monoclinic Mo2TiHf5N4 (C2, monoclinic)
functional: GGA-PBEsol
volume: 14 Å³/atom

MnP-type PdSi (Pnma)
functional: MACE-MPA-0 (machine-learned potential)
volume: 15 Å³/atom
experimental value: volume 14.65 Å³/atom (diffraction)

rhombohedral ordered In0.5Ga0.5S (R3m, rhombohedral)
functional: PBE+D3(BJ)
volume: 24 Å³/atom

zinc-blende gallium bismuthide
functional: GGA-PBEsol
volume: 32 Å³/atom

4H-elemental silver (P63/mmc, hexagonal)
functional: EAM (force field)
volume: 17 Å³/atom
experimental value: volume 18.04 Å³/atom (diffraction)

monoclinic ZrNbS2Te2 (P2/m, monoclinic)
functional: optB88-vdW
volume: 25 Å³/atom

LaYO2I2 (Imma)
functional: DFT-LDA
volume: 24 Å³/atom

W2NbVO8 (Cmm2)
functional: AM05
remark: doubtful
volume: 11 Å³/atom

Mg2SnP2 (P-4m2)
functional: GGA-PBE
volume: 21 Å³/atom

rhombohedral InKS2 (R-3m, rhombohedral)
functional: r²SCAN
volume: 24 Å³/atom
experimental value: InKS2 (C2/c): volume 27.91 Å³/atom (diffraction)

orthorhombic NiLaSi2 (Cmcm, orthorhombic)
functional: r²SCAN
volume: 18 Å³/atom

zinc-blende aluminium phosphide
functional: GGA-PBE
volume: 21 Å³/atom

orthorhombic VNb2WO8 (Pmmm, orthorhombic)
functional: MACE-MPA-0 (machine-learned potential)
remark: doubtful: it relaxed to a cell whose proportions differ from the given one's by over 8%
volume: 12 Å³/atom

ZB indium(III) arsenide
functional: GGA-PBE
volume: 30 Å³/atom
experimental value: volume 27.79 Å³/atom (diffraction)

tetragonal copper mercury iodide (P-42m, tetragonal)
functional: PET-OMat-S (machine-learned potential)
volume: 35 Å³/atom
experimental value: volume 32.40 Å³/atom (diffraction)

orthorhombic NaO4Cl (Cmcm)
functional: MACE-MPA-0 (machine-learned potential)
volume: 15 Å³/atom
experimental value: volume 13.58 Å³/atom (diffraction)